Measurements on ZnO (P63mc) find a volume of 11.90 Å³/atom (293 K, diffraction). PET-OMat-S+D3(BJ) (machine-learned potential) gives B3 ZnO a volume of 12.1 Å³ per atom.

MACE-MPA-0 (machine-learned potential) predicts that trigonal Ti₃MoAl₂N₂ in P3m1 has a formation energy of -0.99 eV per atom.

PBEsol gives tetragonal La₂PTe in P4/mmm a volume of 29.7 Å³ per atom.

PBE+D3 predicts that tetragonal CdAs₂ in I4₁22 (-1.6% (001) biaxial strain) has an energy relative to the unstrained cell of 2.154 meV/atom and a mean in-plane stress, positive in tension of -0.876 GPa.

In the lab, unstrained Mg2Si (Fm-3m) shows a Debye temperature of 578 K (from elastic constants, from measured elastic constants). PBEsol gives antifluorite Mg₂Si (-1.6% (001) biaxial strain) an elastic Debye temperature of 584.9 K.

rSCAN gives half-Heusler YNiSb (pressure: 1 GPa) a calculated smallest direct gap of 1.359 eV.

PET-OMAD-S (machine-learned potential) predicts that cubic RuPtAgTa in F4̄3m has an elastic constant C11 of 199.4 GPa, an elastic constant C12 of 252.9 GPa and an elastic constant C44 of 118.2 GPa.

PET-OMAD-S (machine-learned potential) predicts that NbWMo2 in Cmmm (remark: without LO-TO splitting) has a highest zone-center phonon frequency of 241 cm⁻¹.